Formula, Symmetry, Case, Theory, Remark, Result, observed
rhombohedral Ti4FeIr2Ni, "R-3m, #166", -, DFT-PBE, doubtful: it includes the strain energy of another functional's geometry, formation energy -0.6 eV/atom, -
Sr2NbWO6, P4/m, at 4 GPa, DFT-r2SCAN, -, change in volume -1.997 %, -
tetragonal NaLaHf2O6, "P4/mmm, #123", at 3 GPa, PBE0@PBE, -, calculated smallest direct gap 6.285 eV, -
TaNbN2, Imm2, -, DFT-PBE, -, volume 11 Å³/atom, -
tetragonal HfO2, -, -, DFT-PBEsol, -, mean electronic relative permittivity 4.989; long-wavelength refractive index (mean over directions) 2.233; birefringence (extraordinary less ordinary index) -0.115, "HfO2 (phase not stated): electronic permittivity = 4 (from refractive index squared), refractive index = 1.95 (infrared)"
trigonal WMoSe2Te2, "P3m1, #156", -1% biaxial strain in the (0001) plane, optB88-vdW, -, "hole mass (harmonic mean over directions) 1.161 m_e; energy relative to the unstrained cell 2.915 meV/atom; mean in-plane stress, positive in tension -1.879 GPa", -
CaPbTi2O6, Imm2, -, DFT-PBEsol, -, volume 12 Å³/atom, -
orthorhombic LiTiWO5, "Amm2, #38", -, DFT-r2SCAN, doubtful, density of states within about 0.4 eV of the Fermi level 0.287 states/eV per atom, -
tetragonal PbZrO2Se, "P4/mmm, #123", -, DFT-PBE, -, lattice constant a 4.171 Å; lattice constant c 5.525 Å; density 7.073 g/cm³; mean distance to the nearest neighbour 2.394 Å; shortest distance from O to its first shell of neighbours 2.085 Å; longest distance from O to its first shell of neighbours 2.085 Å, -
hexagonal AlSn, "P-6m2, #187", "-4.5% uniaxial strain along [0001], other dimensions held", DFT-PBE, -, calculated band gap 0.0 eV, -
trigonal SnPtS2Se2, "P-3m1, #164", -, SCAN, -, density of states within about 0.2 eV of the Fermi level 0.069 states/eV per atom, -
MoSeTe, -, "sheet, +3.6% biaxial strain in its plane", DFT-PBE, -, electron affinity 4.3 eV, -
rhombohedral In4AlP3Sb2, "R3m, #160", -, PET-OMat-S (machine-learned potential), -, volume 29 Å³/atom, -
tetragonal Sn5MgO6, "P4mm, #99", +1.6% biaxial strain in the (001) plane, r²SCAN+D3(BJ), -, calculated smallest direct gap 1.698 eV, -
wurtzite GaAs, "P63mc, #186", -0.75% uniaxial strain along [11-20], bond-order (force field), -, lowest optical phonon at the zone centre (negative if imaginary) 93.16 cm⁻¹, -
trigonal Fe3CoPd2, "P3m1, #156", -, DFT-PBEsol, -, density 9.712 g/cm³; mean distance to the nearest neighbour 2.520 Å; lattice constant a 2.630 Å; lattice constant c 12.54 Å; mean distance from the Pd site to its 12 nearest neighbours 2.675 Å, -
orthorhombic InBPSb, "Pmm2, #25", -, SevenNet-l3i5 (machine-learned potential), -, volume 21 Å³/atom, -
tetragonal In2GaScN4, "I-4, #82", +2.4% biaxial strain in the (100) plane, DFT-PBEsol, -, "energy relative to the unstrained cell 6.626 meV/atom; mean in-plane stress, positive in tension 3.109 GPa", -
monoclinic Pb6S3Se2Te, "P2/m, #10", -, DFT-PBEsol, -, volume 28 Å³/atom, -
monoclinic Sr2ZnTeO6, "C2/m, #12", +1.5% biaxial strain in the (001) plane, DFT-PBEsol, -, "energy relative to the unstrained cell 3.950 meV/atom; mean in-plane stress, positive in tension 3.533 GPa", -
monoclinic W3MoSi8, "P2/m, #10", -, DFT-PBEsol, -, formation energy -0.5 eV/atom, -
cubic RbCaBr3, "Pm-3m, #221", -, DFT-PBEsol, doubtful, hole mass (harmonic mean over directions) 1.313 m_e, -
Sb2S3, -, two-dimensional crystal, DFT-PBE, -, calculated band gap 1.3 eV, -
cubic Mn2O3, "Ia-3, #206", "+1.5% uniaxial strain along [001], other dimensions held", DFT-PBEsol, -, "largest spin moment on one atom 3.292 μB; energy relative to the unstrained cell 2.031 meV/atom; uniaxial stress, positive in tension 4.208 GPa", "unstrained Mn2O3 (Pbca): ordered moment = 3.3 μB (for Mn, 2 K, neutron powder diffraction)"